First-principles data

When Mg3LaZr2 in P4/mmm is calculated with PBEsol, the bulk modulus is 55 GPa.
We ran r²SCAN on CdSnS in No. 156 and found that its lattice constant a is 3.894 Å, its lattice constant c is 5.459 Å, its density is 6.096 g/cm³, its mean distance to the nearest neighbour is 2.793 Å, its shortest distance from Sn to its first shell of neighbours is 2.839 Å and its longest distance from Sn to its first shell of neighbours is 3.082 Å.
We ran HSE06 on Ruddlesden–Popper Li2SrNb2O7 in No. 139 (-0.5% biaxial strain in the (001) plane) and found that its strain normal to the (001) plane is 0.684 %.
Measurements on unstrained SnS2 (P-3m1) find a refractive index of 2.16 (at 589 nm, least principal value). When 4H-SnS2 (-2% uniaxial strain along [11-20]) is calculated with HSE06+D3, the onset of strong absorption (10 per μm) is 3.792 eV, the reflectance at 589 nm is 20.36 %, the refractive index at 589 nm is 2.645, the extinction coefficient at 589 nm is 0.000, the refractive index at 193 nm is 2.867 and the extinction coefficient at 193 nm is 1.846.
Experimentally, unstrained V3Pt (Pm-3n) has a volume of 13.95 Å³/atom (diffraction). When A15 V3Pt in Pm-3n (-2% uniaxial strain along [111]) is calculated with MEAM (force field), the volume is 14.0 Å³/atom.
When CaZrN2 in No. 122 is calculated with GLLB-SC, the theoretical band gap is 4.67 eV.
When Cl in No. 64 (at 6 GPa) is calculated with QSGW, the theoretical band gap is 5.96 eV.
When W5Al2C3 in No. 166 (-3% biaxial strain in the (11-20) plane) is calculated with PBEsol, the density of states within about 0.2 eV of the Fermi level is 0.602 states/eV per atom, the energy relative to the unstrained cell is 32.96 meV/atom and the mean in-plane stress, positive in tension is -12.92 GPa.
We ran MEAM (force field) on Pd5Cu in No. 65 (+0.75% biaxial strain in the (001) plane) and found that its energy relative to the unstrained cell is 0.627 meV/atom and its mean in-plane stress, positive in tension is 0.934 GPa.
We ran LDA on WRu in No. 221 (remark: doubtful: the cell is unstable against strain in DFT) and found that its elastic constant C11 is -5.77 GPa, its elastic constant C12 is 501.3 GPa and its elastic constant C44 is 93.82 GPa.
When C4H6N2S2Ge in No. 59 is calculated with SevenNet-0+D3(BJ) (machine-learned potential), the formation energy is -0.10 eV/atom.
We ran r²SCAN on AgAlO2 in Pna21 (+0.5% uniaxial strain along [010]) and found that its theoretical smallest direct gap is 1.466 eV.